Sn2Si3C4Ge(11-20) in P3m1, #156, 6.9 Å film
functional: PBE
ionisation energy: 4.39 eV

niccolite (nickel arsenide), (11-20) surface plane, 5.4 Å film
functional: PBEsol
E_surf: 1.27 J/m2

WMoN in I41md, (110) surface, 6.0 Å film
functional: PBE
WF: 4.24 eV

Bi4PO4Cl in C2/m
functional: PBE
formation energy from the elements: -0.90 eV per atom

wurtzite GaP in P63mc
functional: PBE+D3(BJ)+SOC
calculated direct gap Eg,dir: 1.302 eV
measured: GaP (P63mc): band gap = 2.19 eV (nanostructure, film, 10 K, photoluminescence excitation)

Hg7SeSTe5 in Cm, #8
functional: Stillinger-Weber (force field)
bulk modulus B: 46 GPa

AgCuAl2, (110) film, about 8 Å thick
functional: r²SCAN
electronic density of states near the Fermi level (within about 0.2 eV): 0.355 states/eV per atom

zirconium orthosilicate, (001) film, about 8 Å thick, with Se for the outermost O
functional: LDA
E_vac − E_CBM: 4.52 eV

marcasite-type ruthenium diphosphide in Pnnm, #58
functional: r²SCAN
calculated bandgap energy: 0.65 eV
measured: optical gap = 1.0 eV (ceramic, 298 K, approximate, sintered, diffuse reflectance)

Ge2As2Te5 in P-3m1, #164, silicon substitutional on arsenic, 12.5% Si
functional: rev-vdW-DF2
unit cell dimension a: 4.120 Å
c-axis length: 16.71 Å
mean distance between the dopant and its 6 nearest neighbours: 2.905 Å
ΔV_atom/V_atom: -1.198 %

antimony(III) telluride in R-3m, #166, sheet, 2 layers
functional: PBEsol+D3(BJ)
ionisation energy: 4.71 eV

Sc6AlInN8 in P2, #3
functional: LDA
remark: doubtful
average electron effective mass: 0.33 m₀

hexagonal sodium bismuthide(0001) in P63/mmc, #194, 19.3 Å film
functional: LDA
ionisation energy: 2.59 eV

dihafnium silicide(101) in I4/mcm, #140, 10.0 Å film
functional: SCAN
WF: 3.48 eV

θ-Al2O3 in C2/m
functional: PBE
calculated direct gap Eg,dir: 4.813 eV
measured: Al2O3 (R-3c): band gap = 9.6 eV (XPS valence edge plus core-level electron energy loss onset)

B20 PtAl in P213, (001) surface, 4.9 Å film
functional: PET-OMat-S (machine-learned potential)
E_surf: 1.34 J/m2